crystal & symmetry & system & measured & method & remark & result \\
\hline
Sr4V2O4(Se2O5)(SeO3)4 & Fdd2 & - & - & GGA-PBEsol & - & E$_{f}$ -1.84 eV atom⁻¹ \\
chalcopyrite GeMnP$_{2}$ & - & - & - & vdW-DF3-opt2 & - & computed smallest direct gap 0.43 eV \\
spinel CdCr2Se4 & Fd-3m & - & - & PBE+D3 & D3 may have made this false & E$_{f}$ -0.59 eV atom⁻¹ \\
zinc-blende ZnS & F-43m & - & formation enthalpy = -206 kJ/mol (sphalerite, 298 K) & PBE0 & - & E$_{f}$ -0.98 eV atom⁻¹ \\
cubic GeLi$_{2}$Zn & #216 & - & - & MS2 & - & E$_{f}$ -0.32 eV atom⁻¹ \\
tetragonal EuGeLi$_{2}$S$_{4}$ & #121 & - & - & r2SCAN0 & - & mean atomic volume 20.6 Å^3/atom \\
Heusler Co2TiSn & Fm-3m & - & a = 6.073 Å (298 K) & GGA-PBE & - & lattice parameter a 6.090 Å \\
C15 HoIr$_{2}$ & - & - & a = 7.49 Å (diffraction) & vdW-DF2 & - & lattice parameter a 7.753 Å \\
AlN & - & - & electronic permittivity = 4.6 & HSEsol & - & optical dielectric constant 4.15 \\
cubic BaO$_{3}$Ti & #221 & - & C44 = 119 GPa (cubic) & HSE & - & single-crystal elastic constant C33 321 GPa; single-crystal elastic constant C44 138 GPa; single-crystal elastic constant C66 138 GPa \\
hexagonal Br$_{3}$CsMn & #194 & - & - & r2SCAN0 & - & bulk modulus K 15 GPa \\
grossular garnet Al$_{2}$Ca$_{3}$O$_{12}$Si$_{3}$ & - & - & refractive index = 1.734 (grossular, at 589 nm, approximate) & PBE+D3 & of the electrons alone, at long wavelengths & refraction index 1.80; refractive index anisotropy (Δn) 0.000 \\
monoclinic ClNbO$_{8}$Pb$_{2}$Se$_{2}$ & #4 & - & - & B3LYP & it relaxed far from the starting structure & E$_{f}$ -1.54 eV atom⁻¹ \\
B2 MgAg & Pm-3m & - & C11 = 84 GPa (B2, single crystal, 298 K), C12 = 56.4 GPa (at 300 K, by ultrasonic pulse-echo, on a single crystal) & SCAN & - & polycrystalline shear modulus G 34.7 GPa; Young's modulus of a randomly oriented polycrystal 90.5 GPa; aggregate Poisson's ratio 0.302; single-crystal elastic constant C11 97.9 GPa; single-crystal elastic constant C12 65.4 GPa; single-crystal elastic constant C13 65.4 GPa \\
PbCl2-type ThS2 & Pnma & - & - & B3LYP & - & computed smallest direct gap 2.61 eV \\
monoclinic Cl$_{3}$Y & #12 & - & - & GGA-PBE & - & computed electronic band gap 5.03 eV \\
cubic C$_{4}$CdK$_{2}$N$_{4}$ & #227 & - & - & revPBE+D3 & - & E$_{f}$ -0.04 eV atom⁻¹ \\
orthorhombic CdCsDySe$_{3}$ & #63 & - & band gap = 2.57 eV (single crystal, (010) face) & BEEF-vdW & 4f levels left out & computed smallest direct gap 2.12 eV \\
C$_{2}$GeTi$_{3}$ MAX phase & - & - & a = 3.07, c = 17.76 Å & rev-vdW-DF2 & - & lattice parameter a 3.085 Å; cell parameter along the c axis 17.771 Å \\
OsO2 & P42/mnm & - & cohesive energy = 5.47 eV per atom (heats of formation) & r²SCAN & - & energy of cohesion 5.65 eV atom⁻¹ \\
Yb2Ni12P7 & P-6 & - & - & PBE0 & - & E$_{f}$ -0.71 eV atom⁻¹ \\
monoclinic I$_{5}$LaO$_{16}$V & #14 & - & - & r2SCAN0 & - & net magnetization 0.04 μB/atom \\
CeRu2Si2 & I4/mmm, no. 139 & - & C11 = 214.5 GPa (tetragonal ThCr2Si2-type, 300 K, elastic constants reported in earlier work), C12 = 67 GPa (tetragonal ThCr2Si2-type, 300 K, elastic constants reported in earlier work), C13 = 80.6 GPa (tetragonal ThCr2Si2-type, 300 K, elastic constants reported in earlier work) & rVV10 & - & polycrystalline shear modulus G 74.6 GPa; Young's modulus of a randomly oriented polycrystal 190 GPa; aggregate Poisson's ratio 0.275; single-crystal elastic constant C11 239 GPa; single-crystal elastic constant C12 128 GPa; single-crystal elastic constant C13 83.6 GPa \\
tetragonal BaMoO$_{4}$ & - & - & - & r²SCAN & - & maximum phonon frequency at Γ with the non-analytical term correction 914 cm^-1 \\
orthorhombic C$_{2}$Cr$_{3}$ & - & - & - & r²SCAN & - & single-crystal elastic constant C33 411 GPa; single-crystal elastic constant C44 206 GPa; single-crystal elastic constant C66 219 GPa \\
orthorhombic Ba$_{2}$BiFeS$_{5}$ & #62 & - & - & GGA-PBE & - & longitudinal wave velocity v$_{l}$ 3.35 km/s; transverse sound speed c$_{T}$ 1.92 km/s; Debye temperature 208 K \\
AlCTi$_{2}$ MAX phase & - & - & - & GGA-PBE & the same as without the splitting, since it is a metal in PBE & maximum phonon frequency at Γ with the non-analytical term correction 642 cm^-1 \\
alpha-NaO$_{3}$V & - & - & formation enthalpy = -1147 kJ/mol, or -2.378 eV/atom (monoclinic, 298 K) & rev-vdW-DF2 & - & E$_{f}$ -2.44 eV atom⁻¹ \\
monoclinic Ba$_{3}$O$_{15}$Sr$_{2}$Ti$_{5}$ & #12 & - & - & revPBE+D3 & - & optical dielectric constant 6.47 \\
monoclinic InRbS$_{2}$ & #15 & after r2SCAN+rVV10 structural relaxation & - & LC-ωPBE & - & computed smallest direct gap 8.26 eV \\
rutile F$_{2}$Fe & #136 & - & a = 4.7 Å (tP6) & optB88-vdW & - & lattice parameter a 4.678 Å; cell parameter along the c axis 3.347 Å \\
cubic Ni$_{2}$OTi$_{4}$ & #227 & - & - & LAK & - & E$_{f}$ -1.09 eV atom⁻¹ \\